Computed values

Crystal  Symmetry  System  experiment  Method  Remark  Result
T′-La2CuO4  I4/mmm  Sb on the Cu site (Sb_Cu), substituted fraction x = 1/5  -  PET-OMat-S (machine-learned potential)  -  substitutional energy -0.7 eV
Ti4InN  P21/m  Pb substituting for In, 1 in 4  -  r2SCAN  -  electronic DOS in a window of about ±0.4 eV centered on the Fermi energy 0.838 states/eV per atom
Sc2RuNi  Fm-3m  (110) face, 6.7 Å thin film  -  PBEsol  -  calculated band gap Eg 0.0 eV
YbAu2Si2  I4/mmm  (100) surface, 6.4 Å film  -  PBEsol  -  E_surf 1.2 J m⁻²
Zr6FeCo5  Cmmm  (010) surface, 6.7 Å film  -  r2SCAN  -  net magnetization 0.3 μB/atom
Zr2S3  R-3  -  -  r2SCAN  -  a 6.271 Å; c-axis lattice parameter 18.59 Å
Cr2MnZnF8  C2/m  neutral interstitial Li (Li_i), supercell size: 24 atoms  -  HSE06  not the ground state  greatest distance moved by any host atom 2.538 Å
Co3Al  Fm-3m  -  -  WC  -  electronic DOS in a window of about ±0.2 eV centered on the Fermi energy 1.163 states/eV per atom; Fermi-surface average of vF 2.230 10⁵ m/s; spin polarization P close to the Fermi level -63.47 %; largest local magnetic moment (spin contribution) 1.689 μB
LaPd2O4  I41/a  -  -  MS-B86bl  -  electronic DOS in a window of about ±0.4 eV centered on the Fermi energy 0.508 states/eV per atom
AgNi2GaF8  Cmmm  neutral F vacancy defect (Vac_F) (2-fold site), supercell size: 24 atoms  -  HSE06  doubtful  calculated largest energy gap near the Fermi level 1.031 eV
Ti4Co3Pd  R-3m  neutral Co-on-Pd antisite (Co_Pd), supercell size: 32 atoms  -  r2SCAN  -  electronic DOS in a window of about ±0.4 eV centered on the Fermi energy 0.804 states/eV per atom; spin polarization P close to the Fermi level 24.70 %; net spin magnetization integrated over the cell 10.69 μB; largest local magnetic moment (spin contribution) 1.552 μB
Ca2BN2F  Pnma  -  volume 13.91 Å³/atom (diffraction)  PBEsol  -  volume per atom 14 A^3/atom
Ta4C2SbAs  P-6m2  -  -  optB88-vdW  -  electronic DOS in a window of about ±0.4 eV centered on the Fermi energy 0.374 states/eV per atom
Cd2Zn3STe4  R3m  -  -  PBEsol  -  lowest ω_opt(Γ) (< 0 if imaginary) 23.66 cm⁻¹
Cu6Hf2ZrAs6  P-31m  -  -  PBEsol  -  volume per atom 17 A^3/atom
LaAgIn5  P4/mmm  neutral La-on-Ag antisite, 28-atom cell, from the pure elements  -  HSE06  doubtful: it includes the strain energy of another functional's geometry  formation energy 1.8 eV